Te3As4 (space group R-3m), +3% uniaxial strain along [0001], other dimensions held / BEEF-vdW / computed E_gap 0.00 eV
PS2 (space group C2/m) / MGGAC / computed Eg^dir 2.003 eV
S2SeSnZn2 (space group C2/m) / DFT (r2SCAN) / cell volume per atom 22.6 Å³ per atom
Ac2FeNaSe6 (space group Fm-3m) / BEEF-vdW / ΔEf -1.01 eV per atom
AlIn2Mn5 (space group I4/mmm) / PBEsol+DMFT / computed E_gap 0.00 eV
CrMo2N4Ru (space group P-3m1) / DFT (PBEsol) / ΔEf -0.35 eV per atom
Ca3CdO (space group Pm-3m) / r2SCAN+rVV10 / ΔEf -1.43 eV per atom
antiperovskite Sc3InN (space group Pm-3m), at 3 GPa / DFT (r2SCAN) / unit-cell edge length a 4.426 Å / volumetric mass density 5.050 g/cm^3 / mean nearest-neighbour (NN) spacing 2.396 Å / shortest Sc–neighbor distance in the first coordination shell 2.213 Å / distance from scandium to the furthest atom in its first coordination sphere 2.213 Å / change in cell volume -2.490 %; vs observed: Sc3InN (Pm-3m) at ambient pressure: a = 4.45 Å (powder)
AlNbO4 (space group P21212), biaxially strained by +0.5% in the (100) plane / SevenNet-l3i5 (machine-learned potential) / cell volume per atom 10.6 Å³ per atom
TaNb2Mo13 (space group P4/mmm) / LDA (VWN) (remark: doubtful) / density of states N(E) averaged over approximately EF ± 0.4 eV 0.501 states/eV per atom
MgCdSn4O6 (space group Pm), +2% biaxial strain in the (001) plane / TM / computed E_gap 0.42 eV
Ag2HgS2Se2Sn (space group C2) / hybrid DFT (HSE06) (remark: doubtful: it includes the strain energy of another functional's geometry) / energy relative to the Fmm2 ordering 0.085 meV/atom